r2SCAN predicts that KCl7 in P21/m has a V/N of 30.2 Å³/atom.
r²SCAN+rVV10 predicts that rosiaite (lead metaantimonate) has a V/N of 14.5 Å³/atom. Experiment gives it a volume of 14.54 Å³/atom (diffraction).
PBEsol predicts that Ca2Fe7Ge5 in #139 has a V/N of 14.6 Å³/atom.
r2SCAN gives Sc5NiBi3 in P63/mcm a V/N of 22.4 Å³/atom.